1. CaLa2Zn3 (P4/mmm, no. 123): HISS theoretical band-gap energy 0.00 eV
2. InAl2P3 (I-4m2), at 4 GPa: r2SCAN meta-GGA dilatation ΔV/V -4.289 %
3. SnHfO3 (R3m): rSCAN mean atomic volume 14.3 Å3/atom
4. CeFeCoP2 (I-4m2, no. 119): DFT (PBEsol) (remark: doubtful) volumetric mass density 7.396 g/cm3, average distance from Fe to its 4 nearest neighbors 2.188 angstrom, average distance from Co to its 4 nearest neighbors 2.188 angstrom
5. MoSSe (P3m1): rVV10 (remark: without LO-TO splitting) highest phonon wavenumber at q = 0 (without LO–TO splitting) 432 cm⁻¹ [measured: MoSSe (P3m1): highest zone-centre phonon = 442 cm⁻¹ (film, 1 layer, 10 K, Raman)]
6. InGaSe2 (Pmn21): DFT (PBEsol) E_form -0.46 eV per atom
7. ScSbSe (I4/mmm, no. 139): r2SCAN meta-GGA arithmetic mean of the Voigt and Reuss shear moduli 34.37 GPa, aggregate Young's modulus Y (VRH) 89.46 GPa, C11 133.8 GPa, C12 80.39 GPa, C13 25.12 GPa, C33 150.0 GPa
8. HfAg5 (P4/mmm), +1% biaxial strain in the (001) plane: MACE-MPA-0 (machine-learned potential) mean atomic volume 18.7 Å3/atom
9. Cu2CdGeSeTe3 (Cm, no. 8): DFT (PBEsol) Θ_D (elastic) 213.1 K
10. CdMg5S5Se (P3m1): optB86b-vdW E_form -1.38 eV per atom
11. CaAsPN4 (Cc, no. 9): r²SCAN+D4 average high-frequency dielectric constant 4.484, n_∞ (orientational average) 2.117
12. RhCuAg4 (Pmmm, no. 47): HSE06 hybrid DFT theoretical band-gap energy 0.00 eV
13. Hf2GaSb3 (P-4m2, no. 115), at 3 GPa: DFT (PBEsol) theoretical band-gap energy 0.00 eV
14. FeSc3N (Pm-3m, no. 221): DFT (PBEsol) DOS within ~0.2 eV of E_F 0.977 states/eV per atom, near-E_F spin polarization -25.60 %, arithmetic mean of the Voigt and Reuss shear moduli 64.84 GPa, aggregate Young's modulus Y (VRH) 162.8 GPa, C11 190.9 GPa, C12 70.86 GPa
15. HfPdCu (I4mm): r2SCAN meta-GGA unit-cell parameter a 3.379 angstrom, lattice parameter c 8.358 angstrom, volumetric mass density 12.13 g/cm3, average nearest-neighbor distance 2.764 angstrom
16. MgCu2In2S5 (Cm, no. 8), (010) plane strained biaxially by +3%: r²SCAN+D4 theoretical min. direct gap 0.233 eV
17. gold(II) fluoride (Cmce, no. 64), +2% axial strain in the [001] direction: r²SCAN+D4 DOS within ~0.2 eV of E_F 0.450 states/eV per atom, strain energy per atom 0.266 meV atom⁻¹, σ (uniaxial, tension positive) 0.418 GPa
18. BaMgTiSe4 (P4/nbm, no. 125): DFT (PBEsol) bulk elastic modulus 27 GPa
19. InGeTe2 (R-3m), +1% uniaxial strain along [1-100]: DFT (PBEsol) mean atomic volume 27.5 Å3/atom
20. B5P3AsSb (R3m, no. 160): r²SCAN+SOC (remark: doubtful: it includes the strain energy of another functional's geometry) E_form -0.14 eV per atom
21. BaInSiF (P4/nmm, no. 129): DFT (PBEsol) C33 55.01 GPa, C44 16.33 GPa, ν (Hill average) 0.307, longitudinal wave velocity of the polycrystalline aggregate 3.694 km/s, polycrystalline transverse sound velocity 1.949 km/s, Θ_D (elastic) 228.1 K
22. MgZr3 (Pmm2, no. 25): MS1 average v_F 1.990 10⁵ m/s
23. TiHf2Ga (P4/mmm, no. 123): r²SCAN+SOC (remark: doubtful) average v_F 2.436 10⁵ m/s
24. α-Cs3Sb2Cl9 (P-3m1): HSE06 hybrid DFT volumetric mass density 3.238 g/cm3, average nearest-neighbor distance 2.851 angstrom, unit-cell parameter a 7.787 angstrom, lattice parameter c 9.387 angstrom, mean distance d_avg of the 3 nearest atoms from the Sb site 2.494 angstrom [measured: a = 7.633, c = 9.345 Å]
25. 15R-carborundum, (11-20) plane strained biaxially by -0.8%: r2SCAN meta-GGA (remark: without LO-TO splitting) highest phonon wavenumber at q = 0 (without LO–TO splitting) 963 cm⁻¹ [measured: unstrained SiC (15R, R3m): highest zone-centre phonon = 965 cm⁻¹ (Raman)]
26. SnPt2Se6 (P-3m1, no. 164): r²SCAN+D3(BJ) DOS within ~0.2 eV of E_F 0.086 states/eV per atom
27. CuC2NH2Br (P-1, no. 2), (010) plane strained biaxially by -2.4%: HSE06+D3(BJ) softest optical mode frequency at q = 0 (negative if unstable) 44.83 cm⁻¹
28. HfAuZn2 (F-43m, no. 216): r2SCAN meta-GGA volumetric mass density 12.64 g/cm3, average nearest-neighbor distance 2.785 angstrom, unit-cell parameter a 6.432 angstrom, mean distance d_avg of the 8 nearest atoms from the Au site 2.785 angstrom
29. TiRuAl2 (F-43m, no. 216): B1WC (remark: without LO-TO splitting) highest phonon wavenumber at q = 0 (without LO–TO splitting) 391 cm⁻¹
30. 3R-WS2 (R3m), +3% shear strain between [1-100] and [11-20]: DFT-LDA theoretical band-gap energy 0.93 eV [measured: unstrained WS2 (3R, R3m): optical gap = 2.07 eV]
31. Ba2ZrS2Se2 (I4/mmm, no. 139): DFT-LDA theoretical band-gap energy 0.30 eV
32. LuBiO2I2 (P4mm, no. 99): rVV10 bulk elastic modulus 38 GPa